First-principles data

SevenNet-l3i5 (machine-learned potential) gives AgAuCuZn (Pmmm) (remark: without LO-TO splitting) a maximum zone-center phonon frequency (no LO-TO splitting) of 165 1/cm.
DFT-PBEsol predicts that Ca₄Ir₂Pt₂C₃N (Fmmm) (at the lattice parameters of Sr₄Ir₂Pt₂C₃N) (remark: without LO-TO splitting) has a maximum zone-center phonon frequency (no LO-TO splitting) of 960 1/cm.
PBE0 predicts that CuBTeSe (Cc) (remark: without LO-TO splitting) has a maximum zone-center phonon frequency (no LO-TO splitting) of 583 1/cm.
DFT-PBEsol gives BaCu₄As₂ (Cmmm) (at p = 15 GPa) (remark: without LO-TO splitting) a maximum zone-center phonon frequency (no LO-TO splitting) of 302 1/cm.
PET-OMAD-S (machine-learned potential) gives ZnAlAsSe (R3m) (remark: without LO-TO splitting) a maximum zone-center phonon frequency (no LO-TO splitting) of 364 1/cm.
MACE-MPA-0 (machine-learned potential) predicts that Ru₃Rh₂Al₅ (P2/m) (remark: without LO-TO splitting) has a maximum zone-center phonon frequency (no LO-TO splitting) of 335 1/cm.
DFT-PBEsol predicts that GaVO₄ (P2/c) (at the lattice parameters of InVO₄) (remark: without LO-TO splitting) has a maximum zone-center phonon frequency (no LO-TO splitting) of 719 1/cm.
HISS predicts that Sc₂TaAsO₈ (Cmmm) (remark: without LO-TO splitting) has a maximum zone-center phonon frequency (no LO-TO splitting) of 876 1/cm.
rVV10 gives Sn₇GeAs₈Se₈ (P2) (at p = 2 GPa) (remark: without LO-TO splitting) a maximum zone-center phonon frequency (no LO-TO splitting) of 265 1/cm.
DFT-HSE06 predicts that HgZn₃Se₃Te (P3m1) (remark: without LO-TO splitting) has a maximum zone-center phonon frequency (no LO-TO splitting) of 223 1/cm.
DFT-HSE06 gives MgHg₂Zn₃S₆ (P3m1) (at p = 0.5 GPa) (remark: without LO-TO splitting) a maximum zone-center phonon frequency (no LO-TO splitting) of 390 1/cm.
DFT-r2SCAN gives ZnTe (R3m) (remark: without LO-TO splitting) a maximum zone-center phonon frequency (no LO-TO splitting) of 200 1/cm. In experiments on ZnTe (zinc blende, F-43m), the highest zone-centre phonon is 177 cm⁻¹ (single crystal, 300 K, off-resonance Raman).
DFT-PBEsol predicts that WNiCuAl (F-43m) (remark: without LO-TO splitting) has a maximum zone-center phonon frequency (no LO-TO splitting) of 293 1/cm.
DFT-PBEsol predicts that Mg2HgZn3S6 (P3m1) (remark: without LO-TO splitting) has a maximum zone-center phonon frequency (no LO-TO splitting) of 391 1/cm.
DFT-r2SCAN predicts that MgHg₄SeTe₄ (R3m) (remark: without LO-TO splitting) has a maximum zone-center phonon frequency (no LO-TO splitting) of 290 1/cm.
DFT (LDA) gives LiO₂Cl (Cmcm) (at p = 1 GPa) (remark: without LO-TO splitting) a maximum zone-center phonon frequency (no LO-TO splitting) of 825 1/cm.